Simulation summary

GeSSe, 2D form, biaxial strain ε∥ = +2% | DFT-LDA (remark: doubtful: the gap is so narrow that the bands may be crossed or inverted) | calculated direct gap Eg,dir: 0.621 eV
PdPt (Fd-3m) | DFT-LDA | calculated band gap: 0.00 eV
ZrTaWN3 (P3m1), at 20 GPa | DFT (PBE) | density of states N(E) averaged over approximately EF ± 0.2 eV: 0.417 states/eV per atom
ScInO3 (P63/mmc) | hybrid DFT (HSE06) | calculated band gap: 3.55 eV
MnZnTe2 (P-4m2), -1.5% biaxial strain in the (001) plane | MACE-MPA-0 (machine-learned potential) | volume per atom: 30.9 A^3/atom
cubic SrRuO3 (Pm-3m) | DFT (PBEsol) | volumetric mass density: 6.569 g/cc | average nearest-neighbor distance: 2.118 angstrom | a-axis lattice constant: 3.911 angstrom | mean distance between the ruthenium site and the 6 closest atoms: 1.956 angstrom; vs measured: SrRuO3 (orthorhombic perovskite, Pnma): density 6518 kg/m³
VMnNi6 (Pmm2), under +3% shear between [010] and [100] | DFT (PBEsol) | average nearest-neighbor distance: 2.435 angstrom | shortest Ni nearest-neighbour distance: 2.429 angstrom | longest Ni bond length in the first coordination shell: 2.514 angstrom
YScIn2N4 (Pmm2) | DFT (PBE) | volume per atom: 13.1 A^3/atom
SnGe5 (Imm2) | GFN1-xTB (tight binding) | volume per atom: 25.4 A^3/atom
ordered Cd0.25Zn0.75Se (P3m1) | Stillinger-Weber (force field) | Hill-averaged shear modulus GH: 29.36 GPa | Hill Young's modulus EH: 76.16 GPa | C11: 112.6 GPa | C12: 45.95 GPa | C13: 37.69 GPa | C33: 97.42 GPa
Ag5NiSn2 (Pmm2) | DFT-LDA | density of states N(E) averaged over approximately EF ± 0.2 eV: 0.330 states/eV per atom
ordered Ga1.5Al0.5Se3 (Cm) | RPBE+D3 (remark: doubtful) | orientationally averaged effective hole mass (harmonic average): 0.815 mₑ
MgY2Ge2 (P4/mbm) | DFT (PBE) | formation energy: -0.80 eV per atom
TiMn5Sn2 (Amm2), (100) in-plane biaxial strain of +3% | RPBE (remark: doubtful) | calculated band gap: 0.00 eV
InAlP2 (P3m1), -1% biaxial strain in the (11-20) plane | DFT (PBEsol) (remark: without LO-TO splitting) | highest Γ-point phonon frequency: 419 cm^-1
2H-copper aluminum oxide (P63/mmc) | DFT (PBE) | volume per atom: 10.3 A^3/atom; vs measured: volume 9.99 Å³/atom (diffraction)